Computed values

Crystal, Symmetry, Case, observed, Method, Volume [Å³/atom]
ordered W₀.₅Mo₀.₅N, "P3̄m1, no. 164", uniaxial [11̄00] strain of -1.5%, -, PET-OMAD-S (machine-learned potential), 9.8
titania (TiO₂), "P6₂22, no. 180", -, TiO2 (P42/mnm): volume 10.38 Å³/atom (diffraction), PBE+U, 21.0